Calculated properties

We ran r2SCAN meta-GGA on Sc3TiSn2N2 (#156) (biaxial ε∥ = +1.6%, (0001) plane) and found that its density of states within about 0.2 eV of the Fermi level is 0.409 states/eV per atom, its energy relative to the unstrained cell is 7.231 meV/atom and its mean in-plane stress, positive in tension is 4.263 GPa. We ran PBEsol+SOC on PdCoCu4 (#47) and found that its density of states within about 0.2 eV of the Fermi level is 0.798 states/eV per atom, its largest spin moment on one atom is 1.476 μB and its largest orbital moment on one atom, in size is 0.135 μB. When C6H14N4O4Te2 (#2) (P = 1 GPa) is calculated with HSE06+D3(BJ), the calculated band gap is 2.44 eV. When beta-BaCu2S2 is calculated with PET-MAD-S 1.6 (machine-learned potential), the volume is 19.0 Å³/atom. When BaCu2S2 (Pnma) is measured, the volume is 19.51 Å³/atom (diffraction).